Simulation summary

DFT (LDA) gives PtN2 (Pa-3, cubic) ((111)-plane biaxial strain: -0.5%) an atomic volume of 9.0 Å³/atom.

rev-vdW-DF2 gives N3Cl (Cmc2_1, orthorhombic) (P = 4 GPa) an atomic volume of 13.7 Å³/atom.

DFT-r2SCAN predicts that SnGe (P63mc) has an atomic volume of 28.7 Å³/atom.

vdW-DF predicts that Zr4B2SbS (P-6m2, hexagonal) has an atomic volume of 18.5 Å³/atom.

DFT-HSE06 gives ordered Zr0.75Ti0.25O2 (P-43m, cubic) ((001)-plane biaxial strain: +1.2%) an atomic volume of 11.0 Å³/atom.

DFT-HSE06 predicts that VAg3SSe3 (R3m, rhombohedral) has an atomic volume of 29.7 Å³/atom.

HISS gives Pt9CoW2 (P4/mmm, tetragonal) an atomic volume of 14.9 Å³/atom.

LDA+U predicts that C4Cl3CoO4Sn (R3, rhombohedral) has an atomic volume of 17.4 Å³/atom.

DFT-r2SCAN predicts that FeB (P-6m2, hexagonal) (uniaxially strained by +1.5% along [1-100]) has an atomic volume of 8.1 Å³/atom. In the lab, unstrained FeB (Pnma) shows a volume of 8.23 Å³/atom (300 K, diffraction).

DFT-r2SCAN predicts that Au2UGe2 (I4/mmm, tetragonal) (remark: not the ground state) has an atomic volume of 20.0 Å³/atom.

PET-OMAD-S (machine-learned potential) predicts that InPd5Sb (P4/mmm, tetragonal) has an atomic volume of 16.9 Å³/atom.

DFT-r2SCAN gives NiRuTi2Sb2 (I-42d, tetragonal) an atomic volume of 18.1 Å³/atom.

DFT-PBEsol gives Cu4B4TeSSe6 (P1) an atomic volume of 16.7 Å³/atom.

r²SCAN+rVV10 gives AgNiTi4 (P4/mmm, tetragonal) ((110)-plane biaxial strain: -1%) an atomic volume of 15.5 Å³/atom.

r²SCAN+D3(BJ) gives C2H12F6N6Ti (C2/m) (at 4 GPa) an atomic volume of 8.2 Å³/atom.

LAK gives Zr2Ti2O (P4/mmm, tetragonal) ((110)-plane biaxial strain: +1.6%) an atomic volume of 17.8 Å³/atom.

DFT-r2SCAN gives Ag4SeF2 (P2/m) an atomic volume of 18.7 Å³/atom.

PET-MAD-S 1.6 (machine-learned potential) predicts that CsPF4 (C2, monoclinic) has an atomic volume of 20.7 Å³/atom.

r²SCAN+rVV10 predicts that cubic MnKCl3 ((111)-plane biaxial strain: -1%) has an atomic volume of 24.2 Å³/atom.

PET-OMat-S (machine-learned potential) gives CoIrRu4Si2 (P-4m2, tetragonal) an atomic volume of 13.5 Å³/atom.

PET-MAD-S 1.6 (machine-learned potential) predicts that ZnAu2SiSeTe3 (P1, triclinic) has an atomic volume of 29.4 Å³/atom.

DFT-PBEsol gives A15 IrCr3 (P = 5 GPa) an atomic volume of 11.9 Å³/atom. Experimentally, IrCr3 (Pm-3n) at ambient pressure has a volume of 12.71 Å³/atom (diffraction).

MEAM (force field) predicts that Ni5Co4FeMn2 (Pmm2, orthorhombic) ((001)-plane biaxial strain: +3%) has an atomic volume of 11.5 Å³/atom.

BEEF-vdW gives PdCuMg4Ge2 (P-6m2, hexagonal) an atomic volume of 18.6 Å³/atom.